Measurements on unstrained TiSrO3 (Pm-3m) find a band gap of 3.2 eV (powder, photoelectrochemical photocurrent spectrum). GW (G0W0 from PBE) predicts that cubic TiSrO3 (ε_biax = -0.75% in the (001) plane) has a theoretical energy gap of 3.31 eV.

revPBE predicts that a freestanding sheet of vanadium rhenium sulfide VReS4 (uniaxially strained by +4.5% along a shortest lattice vector, transverse dimensions unchanged) has a theoretical energy gap of 0.72 eV.

DFT-PBE gives orthorhombic scandium gallium tantalum oxide ScGaTa2O8 (Imm2, #44) (at a pressure of 2.5 GPa) a theoretical energy gap of 2.42 eV.

GW (G0W0 from PBE) gives cubic lithium sulfide Li2S (Fm-3m, #225) (in the Li2Se lattice) a theoretical energy gap of 5.13 eV.

RPBE predicts that trigonal NiLiO6Cl (P312, #149) has a theoretical energy gap of 0.95 eV.

GW (G0W0 from PBEsol) gives cubic magnesium zirconium nitride Mg4ZrN4 (P-43m, #215) (ε_biax = +0.5% in the (001) plane) a theoretical energy gap of 3.29 eV.

r2SCAN+rVV10 gives monoclinic tungsten molybdenum rhenium sulfide W2MoReS8 (Pm, #6) a theoretical energy gap of 0.00 eV.

DFT-PBE gives Cu2RhPt (P3m1) a theoretical energy gap of 0.00 eV.

GLLB-SC gives cubic potassium niobium oxide KNbO3 (Pm-3m, #221) (at a pressure of 6 GPa) a theoretical energy gap of 3.74 eV.

PBE0@PBE predicts that orthorhombic barium lead hafnium oxide BaPbHf2O6 (Amm2, #38) has a theoretical energy gap of 5.76 eV.

DFT-PBEsol gives orthorhombic AsNbO4 (Cmmm, #65) (remark: doubtful: the gap is so narrow that the bands may be crossed or inverted) a theoretical energy gap of 0.09 eV.

DFT-r2SCAN predicts that Nb3ZrCN3 (Pm) (+2.4% biaxial strain in the (001) plane) has a theoretical energy gap of 0.00 eV.